## GeSn2N4 (space group R3m)
rev-vdW-DF2 results
volume: 12.8 Å³ per atom

## orthorhombic Si8CGe7 (space group #38), -1% uniaxial strain along [100]
r2SCAN meta-GGA results
longest distance from Si to its first shell of neighbours: 2.416 Å
mean transverse strain: 0.181 %

## monoclinic KLaCrO3 (space group #5)
BLYP results
largest spin moment on one atom: 2.491 μB

## LaVO3 (space group Pm-3m), at 2 GPa
SCAN results
density of states within about 0.2 eV of the Fermi level: 0.581 states/eV per atom
spin polarisation near the Fermi level: 100 %
largest spin moment on one atom: 1.733 μB
measured: LaVO3 (phase not stated) at ambient pressure: ordered moment = 1.3 μB (for V, C-type antiferromagnetic phase, approximate)

## Sc2Fe17C3 (space group R-3m), +1.2% uniaxial strain along [0001]
DFT (PBEsol) results
lattice constant a: 8.274 Å
lattice constant c: 12.43 Å
density: 7.270 g/cm³
mean distance to the nearest neighbour: 2.022 Å
shortest distance from Fe to its first shell of neighbours: 1.816 Å
longest distance from Fe to its first shell of neighbours: 2.979 Å

## 19H-SiC, +4.5% uniaxial strain along [0001]
MACE-MPA-0 (machine-learned potential) results
energy relative to the unstrained cell: 32.61 meV/atom
uniaxial stress, positive in tension: 21.22 GPa

## monoclinic TiGe2O6 (space group #5)
DFT (PBEsol) results
remark: doubtful
hole mass (harmonic mean over directions): 4.000 m_e

## monoclinic TaNb3O8 (space group #10)
DFT (PBE) results
remark: doubtful: it includes the strain energy of another functional's geometry
formation energy: -2.27 eV per atom

## monoclinic MnFe3 (space group #10)
PET-OMat-S (machine-learned potential) results
volume: 11.2 Å³ per atom

## TaSnSe4, sheet, +1.5% uniaxial strain along a shortest lattice vector
DFT (PBE) results
density of states within about 0.2 eV of the Fermi level: 0.438 states/eV per atom
energy relative to the unstrained cell: 1.459 meV/atom
uniaxial stress, positive in tension: 0.679 N/m

## iron pyrite (FeS2)
DFT (PBEsol) results
lowest optical phonon at the zone centre (negative if imaginary): 222.2 cm⁻¹

## Ge2Si3 (space group R-3m), +4.5% biaxial strain in the (11-20) plane
LAK results
computed band gap: 0.34 eV

## Nb2CSb MAX phase
MACE-MPA-0 (machine-learned potential) results
shear modulus (Hill average): 78.14 GPa
Young's modulus (Hill average): 206.8 GPa
elastic constant C11: 276.2 GPa
elastic constant C12: 133.0 GPa
elastic constant C13: 156.9 GPa
elastic constant C33: 319.7 GPa

## trigonal LuYIn2O6 (space group #156), at 9 GPa
r2SCAN meta-GGA results
remark: doubtful
hole mass (harmonic mean over directions): 0.988 m_e

## rhombohedral Hf3Zr2CN4 (space group #160)
MACE-MPA-0 (machine-learned potential) results
shear modulus (Hill average): 150.5 GPa
Young's modulus (Hill average): 379.1 GPa
elastic constant C11: 459.0 GPa
elastic constant C12: 159.4 GPa
elastic constant C13: 174.7 GPa
elastic constant C33: 430.8 GPa

## monoclinic RuCo2 (space group #12)
DFT-LDA results
net magnetic moment: 0.69 μB per atom

## trigonal GaAl5P6 (space group #156)
HSE06@PBE results
computed band gap: 2.23 eV

## rhombohedral perovskite CsGeI3
r2SCAN meta-GGA results
volume: 44.1 Å³ per atom
measured: volume = 42.79 Å³/atom (293 K, diffraction)

## orthorhombic MgZn3O4 (space group #25), +1.6% uniaxial strain along [100]
PBE+U results
volume: 11.5 Å³ per atom

## NbAl2 (space group Fddd)
DFT (PBE) results
density: 4.815 g/cm³
mean distance to the nearest neighbour: 2.745 Å
lattice constant a: 5.152 Å
lattice constant b: 8.472 Å
lattice constant c: 9.282 Å
mean distance from the Al site to its 14 nearest neighbours: 2.998 Å

## monoclinic Ni3Bi4 (space group #12), +3% biaxial strain in the (001) plane
DFT (PBE) results
volume: 22.0 Å³ per atom

## rhombohedral Al3V3P8 (space group #146)
PET-OMat-S (machine-learned potential) results
remark: without LO-TO splitting
highest zone-center phonon frequency: 447 cm⁻¹

## cubic Sn3SiC4 (space group #215)
HSE06@PBE results
computed smallest direct gap: 2.406 eV

## orthorhombic In2Sc4BN7 (space group #44)
revPBE results
remark: doubtful: it includes the strain energy of another functional's geometry
formation energy: -0.54 eV per atom

## trigonal MgCd2ZnS4 (space group #156), P3m1 order with 20% unlike pairs
WC results
remark: doubtful: it includes the strain energy of another functional's geometry
energy relative to the P3m1 order with 40% unlike pairs: -0.152 meV/atom

## monoclinic GaAl2As2P (space group #8)
DFT (PBE) results
shortest distance from As to its first shell of neighbours: 2.468 Å
longest distance from As to its first shell of neighbours: 2.487 Å

## fcc Ir (space group Fm-3m)
DFT (PBEsol) results
volume: 14.1 Å³ per atom
measured: volume = 14.15 Å³/atom (diffraction)

## Mg3SeTe2 (space group Imm2), +0.75% biaxial strain in the (010) plane
DFT (PBEsol) results
remark: without LO-TO splitting
highest zone-center phonon frequency: 278 cm⁻¹

## L10 AgAu (space group #123), +2% uniaxial strain along [100], other dimensions held
DFT (PBE) results
density of states within about 0.2 eV of the Fermi level: 0.284 states/eV per atom
mean Fermi velocity: 12.31 10⁵ m/s
energy relative to the unstrained cell: 3.229 meV/atom
uniaxial stress, positive in tension: 2.816 GPa

## trigonal Ag2CuSn (space group #156)
SevenNet-0 (machine-learned potential) results
formation energy: 0.13 eV per atom

## hexagonal Ni4InSi (space group #187)
DFT (PBE) results
density of states within about 0.2 eV of the Fermi level: 0.603 states/eV per atom

## rhombohedral Sc2GeSnO6 (space group #146)
r2SCAN meta-GGA results
computed smallest direct gap: 2.520 eV